Crystal, Space group, Theory, Formation energy from the elements [eV per atom], experiment
HgCdS2 (mercury cadmium sulfide), P3m1, r²SCAN+rVV10, -0.5, -
Mg3VO4 (magnesium vanadium oxide), Pm-3m, r²SCAN+U, -2.8, -
copper peroxide, Pbca, DFT-HSE06, -0.3, -
beta-SnF2, P212121, DFT-r2SCAN, -2.4, "SnF2 (C2/c): formation enthalpy -672.1 kJ/mol (at 298 K, by solution calorimetry)"
Pb2Y15In15O48, P1, r²SCANh, -2.7, -
Ga13Al14Ge2As27, R3, HSEsol, -0.5, -
PdCu3Sb2 (palladium copper antimonide), P-4m2, DFT-r2SCAN, -0.1, -
CdIn2O2Br4, P21/c, r²SCAN+rVV10, -1.3, -
In3TaO7 (indium tantalum oxide), C2221, DFT-r2SCAN, -2.2, -
CuAlI4 (copper aluminum iodide), P-42c, r²SCAN+rVV10, -0.6, -
Rb8CrMo7Sb8O48, Cm, DFT-r2SCAN, -1.9, -
Cr2HfO8 (chromium hafnium oxide), P-3m1, r²SCAN+rVV10, -2.3, -
NiAs-type MgS, P63/mmc, HSE06+D3, -1.7, MgS (Fm-3m): formation enthalpy -1.7259 eV/atom
H8Si9C4O15F6, P1, DFT-r2SCAN, -2.3, -
InW2N3 (indium tungsten nitride), P-6m2, r²SCAN+rVV10, -0.5, -
zirconium diselenide, I41/amd, DFT-HSE06, -1.4, -
Cs13LiMgGe16, P21/c, DFT-r2SCAN, -0.3, -
ZnGa2GeP4, I-42m, DFT-r2SCAN, -0.4, -
Si2N2Te, Cmc21, DFT-r2SCAN, -0.7, -
PtGe15O32, C2, r²SCANh, -1.7, -
Ge5Si67As6, Cm, DFT-HSE06, 0.0, -
ScZr2N (scandium zirconium nitride), R3m, DFT-r2SCAN, -1.1, -
In2Cr3Cl8 (indium chromium chloride), P-3m1, r²SCAN+rVV10, -1.2, -
W3Ni4Pd4, Immm, DFT-r2SCAN, 0.0, -